Computed values

crystal  space group  expt.  theory  remark  result
monoclinic V6O13  #12  a = 11.922, b = 3.68, c = 10.138 Å (on the paper's own axes)  rev-vdW-DF2  -  lattice constant a 11.874 Å; lattice constant b 3.673 Å; lattice constant c 10.132 Å; cell angle β 100.73 degrees
monoclinic Rb3Ta2AsS11  #9  optical gap 2.21 eV (powder, electronic absorption spectroscopy)  HSE06, corrected for spin-orbit coupling  -  calculated band gap 2.83 eV
cubic HoIr2  #227  volume 17.51 Å³/atom (diffraction)  vdW-DF-cx  -  volume 17.4 Å³ per atom
Heusler Mn2VAl  Fm-3m  -  vdW-DF2  -  energy of formation -0.34 eV per atom
tetragonal Mn15Si26  #122  band gap 0.7 eV (single crystal, thermal gap, extrapolated to 0 K, corrected for MnSi precipitates, resistivity vs temperature)  HSE06+D3  -  calculated band gap 0.00 eV
B2 CsBr  -  a = 4.296 Å (CsCl type)  r2SCAN0  -  lattice constant a 4.310 Å
monoclinic Ba3Sr2Ti5O15  #12  -  BEEF-vdW  -  lattice constant a 16.959 Å; lattice constant b 5.659 Å; lattice constant c 6.931 Å; cell angle β 105.79 degrees
orthorhombic YNiAl2  #63  -  r2SCAN meta-GGA  -  lattice constant a 4.025 Å; lattice constant b 10.311 Å; lattice constant c 6.827 Å
orthorhombic NaGe3P3  #26  volume 22.51 Å³/atom (93 K, diffraction)  r2SCAN+rVV10  -  volume 22.3 Å³ per atom
C49 ZrSi2  -  -  HSEsol  perhaps far from converged in the k-mesh  elastic constant C33 322 GPa; elastic constant C44 123 GPa; elastic constant C66 127 GPa
monoclinic Ba2V2Te2O11  #11  -  PBE+U  -  energy of formation -2.37 eV per atom
orthorhombic Ba2YCu4O8  #65  a = 3.868, b = 27.15, c = 3.834 Å (11 K, diffraction, on the paper's own axes)  r2SCAN+U  -  lattice constant a 3.859 Å; lattice constant b 27.271 Å; lattice constant c 3.867 Å
hexagonal perovskite Ba5Nb4O15  -  a = 5.788, c = 11.778 Å (5H)  r2SCAN meta-GGA  -  lattice constant a 5.811 Å; lattice constant c 11.821 Å
alpha-TeO2  -  a = 4.81, c = 7.613 Å (paratellurite, tetragonal)  rev-vdW-DF2  -  lattice constant a 4.849 Å; lattice constant c 7.534 Å
L21 Cu2NiSn  -  a = 5.92 Å (Cu2AlMn type (L21))  DFT (PBEsol)  -  lattice constant a 5.977 Å
orthorhombic K2CrO4  #62  -  LAK  -  calculated band gap 3.36 eV
antifluorite Mg2Ge  #225  refractive index 3.9 (at 550 nm, approximate value)  revPBE+D3  of the electrons alone, at long wavelengths  refractive index 3.88; birefringence 0.000
jacobsite (MnFe2O4)  -  a = 8.499 Å (jacobsite, spinel, 298 K, X-ray diffraction)  revPBE+D3  D3 may have made this false  lattice constant a 8.420 Å
rutile NiF2  -  volume 11.11 Å³/atom (diffraction)  r2SCAN meta-GGA  -  volume 11.1 Å³ per atom
cubic LaB6  #221  bulk modulus 163.2 GPa (single crystal, 300 K, derived from measured elastic constants, sound velocity)  vdW-DF-cx  -  bulk modulus 177 GPa
nickelphosphide (Ni3P)  -  -  rVV10  -  spin moment of Ni 0.00 μB
La4Ni3O10  Cmce  -  optB86b-vdW  -  energy of formation -2.57 eV per atom
Ba2YCu3O7  Pmmm  -  LAK  the same as without the splitting, since it is a metal in LAK  highest phonon at Γ with LO-TO splitting 567 cm⁻¹
trirutile CoSb2O6  -  -  r2SCAN+U  -  longitudinal speed of sound 7.13 km/s; transverse speed of sound 3.89 km/s; Debye temperature 564 K